We ran LDA on a 2D slab of molybdenum(IV) selenide (MoSe2) (biaxial in-plane strain ε = -1%) and found that its E_strained − E_unstrained is 3.011 meV/atom and its avg. in-plane σ2D (tension > 0) is -1.564 N/m.

When GaB5As6 (Pmm2) (-3% uniaxial strain along [001], other dimensions held) is calculated with LDA, the E_strained − E_unstrained is 10.17 meV/atom and the tension-positive uniaxial stress is -7.536 GPa.

We ran PBE on zinc-blende SiGe (F-43m) and found that its average volume per atom is 22.0 A^3/atom.

When Sr2ZrTiO6 (P4/mmm) (at 3 GPa) is calculated with PBE, the relative change in volume ΔV/V0 is -1.786 %.

When intermetallic TaWCo6 (P-6m2) (under biaxial strain of -2% in the (10-10) plane) is calculated with MACE-MPA-0 (machine-learned potential), the E_strained − E_unstrained is 13.90 meV/atom and the mean in-plane stress σ∥ (positive = tensile) is -9.559 GPa.

When Al4As3P (Cm) (Cm-ordered, unlike-pair fraction 46%) is calculated with LDA, the average volume per atom is 21.7 A^3/atom.

We ran PBEsol on a 2D slab of BiSbSeTe2 (biaxial in-plane strain ε = +0.5%) (remark: doubtful) and found that its electron affinity χ is 4.34 eV.

When tungsten palladium germanide (WPdGe) (P-62m) is calculated with r2SCAN+rVV10 (remark: doubtful: it includes the strain energy of another functional's geometry), the heat of formation is 0.13 eV per atom.

We ran PBEsol on magnesium lithium fluoride (MgLiF3) (Pm-3m) and found that its average volume per atom is 11.6 A^3/atom.

When intermetallic MoNi (R-3m) is calculated with PET-OMat-S (machine-learned potential), the average volume per atom is 13.5 A^3/atom.

When fluorite-type nickel disilicide (uniaxial strain ε = -1.2% along [001]) is calculated with PBE, the average volume per atom is 13.4 A^3/atom. Experimentally, unstrained NiSi2 (Fm-3m) has a volume of 13.17 Å³/atom (diffraction).

When Cd2SSe (P3m1) is calculated with Stillinger-Weber (force field), the average volume per atom is 26.2 A^3/atom.

We ran r2SCAN on scandium copper chromium oxide (ScCuCr3O8) (P6_3mc) and found that its highest spin moment of any atom is 2.450 μB.

We ran PBE on O4TeZn (F-43m) and found that its average electron effective mass is 0.23 m₀.

We ran TPSS on NbW2MoSe8 (Imm2) (at 4.5 GPa) (remark: doubtful) and found that its average DOS within approximately ±0.4 eV of the Fermi level is 0.267 states/eV per atom.

We ran RPBE on intermetallic MnFe2CoNi8 (C2/m) (uniaxial strain ε = -1% along [100]) and found that its magnetic moment per atom is 1.30 μB/atom.